First-principles data

compound  space group  case  theory  volume [Å³/atom]  measured
TiNb$_{2}$Sn  #131  -  r²SCAN  18  -
Sc$_{2}$Se$_{2}$Te  #71  -1% (001) biaxial strain  LDA  25  -
InGa$_{3}$P$_{2}$Sb$_{2}$  #119  -  PBEsol  26  -
AgIn2F7  R-3m  -  r²SCAN  13  -
NaLi3ZrSe2S2  Cmm2  -  r²SCAN+SOC  26  -
NaPb$_{2}$F$_{5}$  #139  -  vdW-DF3-opt2  17  -
LiZn$_{2}$SbSe$_{4}$  #121  -  SCAN+rVV10  25  -
SrAu$_{5}$Zn  #119  at p = 2.5 GPa  r²SCAN  19  -
WIrCoCu  #216  -  SevenNet-l3i5 (machine-learned potential)  14  -
NiPtSi$_{2}$  #31  -  HISS+SOC  13  -
Y$_{4}$Sb$_{3}$S  #25  -  PBEsol  28  -
WC-type MoN  P-6m2  -  OFR2  10  MoN (P63mc): volume 10.01 Å³/atom (diffraction)
yavapaiite-type SrGeP$_{2}$O$_{8}$  #12  -2.4% (001) biaxial strain  SevenNet-l3i5 (machine-learned potential)  12  unstrained SrGeP2O8 (C2/c): volume 12.17 Å³/atom (293 K, diffraction)
Cd$_{3}$Zn$_{3}$Se$_{5}$Te  #156  -0.8% (0001) biaxial strain  PET-MAD-S 1.6 (machine-learned potential)  26  -
chalcopyrite-type CuPN$_{2}$  -  -0.8% uniaxial strain parallel to [001]  PET-OMat-S (machine-learned potential)  10  -
AuS$_{2}$Br  #20  -  HSE06+D3  27  -